Simulation summary

Pt2CuAl [P4/mmm], +2.4% uniaxial strain along [001]
functional: MACE-MPA-0 (machine-learned potential)
V/N: 14 Å^3/atom

Co3 Mo3 Ti2 [#38]
functional: DFT (PBE)
V/N: 14 Å^3/atom

P4 Tl1 Y3 Zn1 [#215], under an applied pressure of 1 GPa
functional: HSE06@PBE
calculated VBM–CBM gap: 1.4 eV

Al6 In1 N8 Sc1 [#166]
functional: DFT (PBE)
crystal density: 4.794 g/cm3
mean nearest-neighbor separation: 2.086 Å
lattice parameter a: 2.978 Å
c lattice constant: 58.67 Å
⟨dNN⟩ (Al site, 6-fold coordination): 2.072 Å

Hf2ZrTi2O10 [R3m]
functional: DFT (PBEsol)
V/N: 10 Å^3/atom

Al1 As6 Ga5 [#146], (0001) in-plane biaxial strain of +2.4%
functional: HSE06 hybrid DFT
calculated VBM–CBM gap: 0.8 eV

B4 La1 O12 Sc3 [#155], at the lattice parameters of LaFe3B4O12
functional: revTPSS
remark: doubtful
electron band mass: 2.89 m_e

Hf2 Mo1 N4 Zr1 [#25]
functional: MACE-MPA-0 (machine-learned potential)
frequency of the lowest Γ-point optical mode (negative values denote imaginary frequencies): -64.36 1/cm

Ga2 I1 Sb1 [#187]
functional: DFT-LDA
V/N: 32 Å^3/atom

Mo1 Se2 Te2 W1 [#6], +1% axial strain in the [100] direction
functional: rev-vdW-DF2
V/N: 24 Å^3/atom

rocksalt HfC
functional: DFT (PBEsol)
V/N: 12 Å^3/atom

antifluorite Cu2Te, under an applied pressure of 6 GPa
functional: DFT (PBE)
remark: doubtful
electronic density of states near the Fermi level (within about 0.2 eV): 0.040 states/eV per atom

Al3 Lu1 O6 [#146]
functional: DFT (PBEsol)
formation enthalpy: -3.2 eV/atom

As1 Cd1 P1 Rb4 [#160]
functional: PET-OMat-S+D3(BJ) (machine-learned potential)
arithmetic mean of the Voigt and Reuss shear moduli: 6.31 GPa
Young's modulus (Voigt–Reuss–Hill average): 16.53 GPa
elastic stiffness constant C11: 25.16 GPa
elastic stiffness constant C12: 8.94 GPa
elastic stiffness constant C13: 7.78 GPa
elastic stiffness constant C33: 31.60 GPa

ZrWC2 [P-6m2]
functional: PET-OMat-S (machine-learned potential)
formation enthalpy: -0.2 eV/atom

C2 Si1 Ta1 [#156]
functional: PET-OMAD-S (machine-learned potential)
arithmetic mean of the Voigt and Reuss shear moduli: 86.90 GPa
Young's modulus (Voigt–Reuss–Hill average): 228.4 GPa
elastic stiffness constant C11: 356.4 GPa
elastic stiffness constant C12: 112.8 GPa
elastic stiffness constant C13: 132.8 GPa
elastic stiffness constant C33: 379.6 GPa

La2 O6 Zn1 Zr1 [#148]
functional: r2SCAN meta-GGA
electron band mass: 1.86 m_e

GeSe2 [Ibam]
functional: PBE+D3(BJ)
V/N: 28 Å^3/atom

CuBS2 [I-42d]
functional: DFT (PBE)
formation enthalpy: -0.4 eV/atom

In4SbAs3 [P-43m]
functional: DFT (PBEsol)
arithmetic mean of the Voigt and Reuss shear moduli: 24.23 GPa
Young's modulus (Voigt–Reuss–Hill average): 63.07 GPa
elastic stiffness constant C11: 74.44 GPa
elastic stiffness constant C12: 42.33 GPa
elastic stiffness constant C44: 31.92 GPa
Poisson's ratio (Voigt–Reuss–Hill average): 0.302

S1 Se2 Te1 Zn4 [#6], (010) in-plane biaxial strain of +0.75%
functional: PBE+D4
electron band mass: 0.11 m_e

Na6MgO4 [P63mc]
functional: DFT (PBE)
calculated VBM–CBM gap: 2.1 eV

C4 Ta2 W1 Zr1 [#65]
functional: DFT (PBE)
electronic density of states near the Fermi level (within about 0.2 eV): 0.307 states/eV per atom

C3 Sn5 [#25]
functional: DFT (PBE)
calculated VBM–CBM gap: 0.0 eV

WMo [Cmmm], -2% biaxial strain in the (001) plane
functional: DFT (PBE)
longest Mo–neighbour distance in the first coordination sphere: 2.762 Å
lattice strain Δd/d0 of the (001) planes: 1.855 %

Al3 Ga1 O6 [#146]
functional: SevenNet-l3i5+D3(BJ) (machine-learned potential)
formation enthalpy: -2.8 eV/atom

Ge9 Sn1 [#160], -3.6% axial strain in the [1-100] direction
functional: GFN1-xTB (tight binding)
remark: doubtful: the k-mesh, or the interpolation on it, may be too coarse
electronic density of states near the Fermi level (within about 0.2 eV): 0.075 states/eV per atom

O6 Sn1 Sr2 Ti1 [#123], +1% axial strain in the [100] direction
functional: rigid-ion Morse (force field)
E(ε) − E(0): 0.978 meV atom⁻¹
uniaxial stress σ (positive in tension): 2.429 GPa

GaAlSb2 [P-4m2]
functional: HSEsol+SOC
calculated smallest direct gap: 0.742 eV

anatase-type ZrO2, +0.5% axial strain in the [001] direction
functional: DFT (PBEsol)
V/N: 14 Å^3/atom
experimental value: unstrained ZrO2 (P21/c): volume = 11.72 Å³/atom (diffraction)

Pt1 S2 [#164]
functional: PBE+D3(BJ)
crystal density: 8.318 g/cm3
mean nearest-neighbor separation: 2.392 Å
lattice parameter a: 3.579 Å
c lattice constant: 4.664 Å
⟨dNN⟩ (Pt site, 6-fold coordination): 2.392 Å
experimental value: density = 7.66 g/cm³ (298 K), a = 3.54, c = 5.02 Å (CdI2 type (C6))

Co3 Sm2 Zn9 [#63]
functional: DFT (PBE)
formation enthalpy: -0.2 eV/atom